{"formula": "Al2O3", "sg": "Pna21", "xc": "rigid-ion Morse (force field)", "volume [Å³/atom]": 8.7, "observed": "volume = 8.97 Å³/atom (diffraction)"}
{"formula": "strontium hafnium tin oxide Sr2HfSnO6", "sg": "P4/m", "case": "at 12 GPa", "xc": "RPBE", "volume [Å³/atom]": 13.2}